Calculated properties

Task: estimate the BLYP result for RbKNaRhH6 (P3m1).
Answer: volume 19 Å³ per atom

Q: What does optB86b-vdW give for InScN₂ (R-3m)?
A: The formation energy is -1.0 eV per atom.

Q: What does optB86b-vdW give for CdZnCuMgSe₄ (I-4)?
A: The density of states within about 0.2 eV of the Fermi level is 0.670 states/eV per atom.

Task: estimate the DFT (r2SCAN) result for trirutile Ta₂MgO₆.
Answer: calculated smallest direct gap 3.437 eV
Measurements on it find a band gap of 4.28 eV (absorption edge in optical transmission).

Task: estimate the DFT (LDA) result for SnSi₅ (P3m1).
Answer: volume 22 Å³ per atom

Task: estimate the DFT (r2SCAN) result for Hf₃P₄ (R-3m) (remark: without LO-TO splitting).
Answer: highest zone-center phonon 352 cm⁻¹

Q: What does DFT-PBEsol give for 2H-AlCuO₂ (under biaxial strain of +0.8% in the (10-10) plane) (remark: without LO-TO splitting)?
A: The highest zone-center phonon is 826 cm⁻¹.
In the lab, unstrained AlCuO2 (rhombohedral delafossite, R-3m) shows a highest zone-centre phonon of 767.2 cm⁻¹ (Raman spectroscopy).

Q: What does DFT-PBEsol give for KCd2GaSe4 (I-4)?
A: The bulk modulus is 42 GPa.

Q: What does MACE-MPA-0 (machine-learned potential) give for Al₄Ni₅Ti (P4/mmm)?
A: The elastic constant C44 is 101.3 GPa, the Poisson's ratio (Hill average) is 0.344, the longitudinal speed of sound in a polycrystal is 6.284 km/s, the transverse speed of sound in a polycrystal is 3.066 km/s and the elastic Debye temperature is 443.8 K.

Task: estimate the MACE-MPA-0 (machine-learned potential) result for Cu₅V (Cmmm) (remark: not the ground state; without LO-TO splitting).
Answer: highest zone-center phonon 223 cm⁻¹

Q: What does SCAN give for Ga2NAs (R3m) (at 3 GPa)?
A: The density of states within about 0.2 eV of the Fermi level is 0.110 states/eV per atom.

Q: What does GW (G0W0 from PBE) give for ZrSSe (P21/m) (-1.5% biaxial strain in the (100) plane)?
A: The calculated band gap is 1.1 eV.
In the lab, ZrSSe (P-3m1) shows a band gap of 1.46 eV (single crystal, n-type, approximate).